crystal; symmetry; case; theory; remark; result; expt.
RuCo2GeSi2; Amm2; -; PBEsol; -; "density 8.256 g/cm³; mean distance to the nearest neighbour 2.437 Å; lattice constant a 2.857 Å; lattice constant b 4.039 Å; lattice constant c 12.12 Å; mean distance from the Ru site to its 14 nearest neighbours 2.648 Å"; -
Al-Y-Au compound AlYAu₂; Fm-3m; -; PBEsol; -; "density 11.09 g/cm³; mean distance to the nearest neighbour 2.916 Å; lattice constant a 6.734 Å; mean distance from the Au site to its 8 nearest neighbours 2.916 Å"; -
scandium palladium germanide Sc₂Pd₂Ge₃; Cmcm; -; r2SCAN; -; "density 7.037 g/cm³; mean distance to the nearest neighbour 2.580 Å; lattice constant a 4.024 Å; lattice constant b 17.62 Å; lattice constant c 6.930 Å; mean distance from the Pd site to its 10 nearest neighbours 2.754 Å"; -
Cr-Pd-Au compound CrPd₉Au₂; I4/mmm; ordered, space group I4/mmm, 67% unlike pairs; r2SCAN; -; "density 12.79 g/cm³; mean distance to the nearest neighbour 2.717 Å; lattice constant a 5.571 Å; lattice constant c 23.49 Å"; -
Co2Pt3Ni3; Cm; -; r2SCAN; -; "density 14.35 g/cm³; mean distance to the nearest neighbour 2.503 Å; lattice constant a 16.97 Å; lattice constant b 2.646 Å; lattice constant c 4.546 Å; β of the conventional cell 94.83 °"; -
DyRu2Pb2; I4/mmm; -; PBEsol; -; "density 11.50 g/cm³; mean distance to the nearest neighbour 2.793 Å; lattice constant a 4.521 Å; lattice constant c 11.00 Å; mean distance from the Pb site to its 5 nearest neighbours 2.666 Å"; -
Sn₃Zn₃Se₄Te₂; P3m1; -; PBEsol; -; "density 5.084 g/cm³; mean distance to the nearest neighbour 2.602 Å; lattice constant a 4.066 Å; lattice constant c 25.62 Å; mean distance from the Sn site to its 4 nearest neighbours 3.017 Å"; -
ordered Pt₃Al₀.₅In₀.₅; P4/mmm; ordered, space group P4/mmm, 33% unlike pairs; r2SCAN; -; "density 17.63 g/cm³; mean distance to the nearest neighbour 2.745 Å"; -
Pt-Fe-Pd compound Pt₂Fe₅Pd₃; P2/m; -; PBEsol; -; "density 12.37 g/cm³; mean distance to the nearest neighbour 2.641 Å; lattice constant a 4.582 Å; lattice constant b 2.669 Å; lattice constant c 10.94 Å; β of the conventional cell 97.19 °"; -
CaMg2CdTe3Se; P1; -; HSE06; -; "density 4.944 g/cm³; mean distance to the nearest neighbour 2.805 Å; lattice constant a 7.298 Å; lattice constant b 7.304 Å; lattice constant c 8.720 Å"; -
scandium iron telluride Sc₇Fe₂Te₂; Imm2; -; PBEsol; -; "density 5.033 g/cm³; mean distance to the nearest neighbour 2.666 Å; lattice constant a 3.640 Å; lattice constant b 14.41 Å; lattice constant c 8.575 Å; mean distance from the Fe site to its 7 nearest neighbours 2.636 Å"; -
strontium platinum oxide SrPtO₃; P6₃/mmc; -; HSE06; -; "density 7.820 g/cm³; mean distance to the nearest neighbour 2.153 Å; lattice constant a 5.438 Å; lattice constant c 5.484 Å; mean distance from the Pt site to its 6 nearest neighbours 2.011 Å"; -
Co-Ni-Au compound CoNi₄Au₃; Cmmm; -; r2SCAN; -; "density 13.82 g/cm³; mean distance to the nearest neighbour 2.583 Å; lattice constant a 7.098 Å; lattice constant b 7.793 Å; lattice constant c 3.844 Å; mean distance from the Au site to its 12 nearest neighbours 2.672 Å"; -
potassium lithium rhodium fluoride K₂LiRhF₆; Fm-3m; -; HSE06; -; "density 3.798 g/cm³; mean distance to the nearest neighbour 2.163 Å; lattice constant a 8.084 Å; mean distance from the K site to its 12 nearest neighbours 2.858 Å"; -
Mn-Cu-Zn compound MnCuZn₆; Fm-3m; -; r2SCAN; not the ground state; "density 7.808 g/cm³; mean distance to the nearest neighbour 2.678 Å; lattice constant a 7.574 Å; mean distance from the Cu site to its 12 nearest neighbours 2.678 Å"; -
indium gallium phosphide In₂GaP₃; Immm; -; r2SCAN; -; "density 5.582 g/cm³; mean distance to the nearest neighbour 2.644 Å; lattice constant a 3.783 Å; lattice constant b 5.403 Å; lattice constant c 11.42 Å; mean distance from the P site to its 6 nearest neighbours 2.691 Å"; -
cubic perovskite caesium cadmium fluoride; -; -; HSE06; -; "density 5.447 g/cm³; mean distance to the nearest neighbour 2.446 Å; lattice constant a 4.517 Å; mean distance from the Cs site to its 12 nearest neighbours 3.194 Å"; density = 5.639 g/cm³ (perovskite (cubic), 298 K, X-ray), a = 4.467 Å (cubic perovskite, 300 K, synchrotron powder x-ray diffraction)
C₆N₆Te₃; P2₁/m; -; rVV10; -; "density 3.614 g/cm³; mean distance to the nearest neighbour 1.448 Å; lattice constant a 7.535 Å; lattice constant b 6.303 Å; lattice constant c 10.75 Å; β of the conventional cell 104.1 °"; -
BiAsTe₃; C2/m; -; r2SCAN+D3(BJ); -; "density 6.917 g/cm³; mean distance to the nearest neighbour 2.906 Å; lattice constant a 20.65 Å; lattice constant b 4.219 Å; lattice constant c 7.394 Å; β of the conventional cell 96.47 °"; -
Fr₂TeCl₆; Fm-3m; +0.8% equibiaxial strain in (110); HSE06; -; "density 4.022 g/cm³; mean distance to the nearest neighbour 2.827 Å; shortest distance from Te to its first shell of neighbours 2.540 Å; longest distance from Te to its first shell of neighbours 2.542 Å"; -
platinum palladium sulfide Pt₃PdS₈; R-3m; -; r2SCAN+D3(BJ); -; "density 6.695 g/cm³; mean distance to the nearest neighbour 2.383 Å; lattice constant a 7.044 Å; lattice constant c 16.42 Å; mean distance from the S site to its 3 nearest neighbours 2.384 Å"; -
In₄GaB₂Sb₇; Imm2; -; r2SCAN; -; "density 5.796 g/cm³; mean distance to the nearest neighbour 2.559 Å; lattice constant a 4.303 Å; lattice constant b 30.57 Å; lattice constant c 6.112 Å; mean distance from the Sb site to its first shell of neighbours 2.624 Å"; -
Fe13Ge3; Pm-3m; +0.75% uniaxial strain along [110]; r2SCAN; -; "density 8.152 g/cm³; mean distance to the nearest neighbour 2.478 Å; shortest distance from Fe to its first shell of neighbours 2.456 Å; longest distance from Fe to its first shell of neighbours 2.543 Å; mean transverse strain -0.379 %"; -
HgMn3S2Te2; R3m; -; PBEsol; -; "density 5.458 g/cm³; mean distance to the nearest neighbour 2.512 Å; lattice constant a 4.179 Å; lattice constant c 41.33 Å; mean distance from the Mn site to its 4 nearest neighbours 2.523 Å"; -
RbCoSe2; C2/c; -; PBEsol; -; "density 4.784 g/cm³; mean distance to the nearest neighbour 2.551 Å; lattice constant a 7.223 Å; lattice constant b 11.53 Å; lattice constant c 5.446 Å; β of the conventional cell 112.2 °"; -
Sc-Zr-Cu compound ScZr₃Cu₄; I4/mmm; ordered, space group I4/mmm, 50% unlike pairs; r2SCAN; -; "density 6.922 g/cm³; mean distance to the nearest neighbour 2.799 Å; lattice constant a 4.596 Å; lattice constant c 26.02 Å"; -
LaGe4C4; P-6m2; -; r2SCAN; -; "density 4.443 g/cm³; mean distance to the nearest neighbour 2.000 Å; lattice constant a 6.534 Å; lattice constant c 4.827 Å; mean distance from the Ge site to its 3 nearest neighbours 1.887 Å"; -
V-Ir-Co compound VIr₂Co; Pmmn; -; PBEsol; -; "density 16.22 g/cm³; mean distance to the nearest neighbour 2.561 Å; lattice constant a 4.172 Å; lattice constant b 5.349 Å; lattice constant c 4.536 Å; mean distance from the V site to its 12 nearest neighbours 2.610 Å"; -
manganese palladium bismuth antimonide Mn₂Pd₁₂BiSb; I4/mmm; ↑↓↑↓ spin stacking of (101) planes; r2SCAN; -; "density 11.24 g/cm³; mean distance to the nearest neighbour 2.782 Å"; -
Ag3HfF7; R3m; -; r2SCAN; -; "density 6.883 g/cm³; mean distance to the nearest neighbour 2.133 Å; lattice constant a 7.330 Å; lattice constant c 9.879 Å; mean distance from the Hf site to its 7 nearest neighbours 2.047 Å"; -
MgCdCo2Te4; I-4m2; -; r2SCAN; -; "density 6.779 g/cm³; mean distance to the nearest neighbour 2.673 Å; lattice constant a 5.724 Å; lattice constant c 11.44 Å; mean distance from the Co site to its 6 nearest neighbours 2.784 Å"; -
TaAs₂BiO₁₀; Fmm2; at a pressure of 8 GPa; r2SCAN; -; "density 7.379 g/cm³; mean distance to the nearest neighbour 1.817 Å; mean distance from the As site to its 6 nearest neighbours 1.817 Å"; -